Task: estimate the AM05+U result for sodium chromite (No. 12).
Answer: net magnetic moment 0.0 μB per atom

Q: What does PBE give for rubidium nickel tribromide (No. 194) (at the lattice parameters of RbNiCl₃)?
A: The net magnetic moment is 0.4 μB per atom.

Q: What does AM05 give for CaCrO₆Y₂ (No. 148) (under biaxial strain of -2% in the (0001) plane)?
A: The net magnetic moment is 0.2 μB per atom.

Q: What does r2SCAN give for CdMn6CrO12 (R-3)?
A: The net magnetic moment is 1.3 μB per atom.

Task: estimate the r2SCAN result for iron(II) sulfide (No. 216).
Answer: net magnetic moment 0.5 μB per atom

Task: estimate the PBEsol result for KLaCrO4 (Cmmm) (spins ferromagnetic).
Answer: net magnetic moment 0.3 μB per atom

Task: estimate the PW91 result for Ni₃Pd (No. 12) (uniaxial strain ∥ [001]: +2.4%).
Answer: net magnetic moment 0.6 μB per atom
In the lab, unstrained Ni0.75Pd0.25 (alloy, Fm-3m) shows a saturation moment per atom of 0.59 μB.

Q: What does WC give for a freestanding sheet of Br₃ClFeMg (+4% in-plane uniaxial strain perpendicular to the shortest lattice vector)?
A: The net magnetic moment is 0.7 μB per atom.

Q: What does PBEsol give for iron chromite (No. 227) (uniaxial strain ∥ [110]: -2%)?
A: The net magnetic moment is 0.3 μB per atom.
In the lab, unstrained FeCr2O4 (spinel, Fd-3m) shows a saturation moment per atom of 0.11 μB.

Task: estimate the PBE result for CGeMn₃ (No. 140).
Answer: net magnetic moment 1.0 μB per atom

Q: What does RPBE give for CoInNi (No. 194)?
A: The net magnetic moment is 0.5 μB per atom.

Task: estimate the PBEsol result for Fe₂Mn (No. 12) (under biaxial strain of -0.8% in the (010) plane).
Answer: net magnetic moment 0.0 μB per atom